Simulation summary

compound  space group  system  functional  remark  result  experiment
Ag2ZnI4 (silver tetraiodozincate)  Pmn21, orthorhombic  Fe atom occupying a Zn lattice site, 1 of 4 replaced  DFT (PBEsol)  -  substitution energy E_sub 1.70 eV  -
CsAgCl2  P4/nmm, tetragonal  neutral Cu in an interstitial position, vs. pure elements, 32 atoms/cell  DFT (PBEsol)  -  E_form 2.84 eV  -
Ge2Bi2Te5  P1, triclinic  -  DFT (PBEsol)  -  lattice parameter a 7.450 Å; cell length b 7.460 Å; cell length c 11.31 Å  -
YPd5Al2  I4/mmm  (100) surface, 6.1 Å film  DFT (PBEsol)  -  calculated VBM–CBM gap 0.00 eV  -
La2Zn4Al3Si  C222  Ga substituting for Zn (site 2 of 3), 1 in 12  r2SCAN meta-GGA  -  D(E) averaged from about 0.4 eV below to about 0.4 eV above E_F 0.254 states/eV per atom  -
BiNbO4  I41/a  -  DFT-LDA  -  volume per atom 12.9 Å³ per atom  BiNbO4 (P-1): volume 13.55 Å³/atom (diffraction)
L10 CoPt  -  Bi atom occupying a Pt lattice site, 1 of 16 replaced  r2SCAN meta-GGA  -  lattice parameter a 2.698 Å; cell length c 3.757 Å; average distance from the dopant site to its 12 nearest neighbors 2.784 Å; relative change in mean atomic volume 2.440 %  -
Ba2MgAsSb  Cmc21, orthorhombic  (100) surface plane, 9.5 Å thin film  r2SCAN+rVV10+SOC  doubtful: it includes the strain energy of another functional's geometry  surface energy 0.82 J/m²  -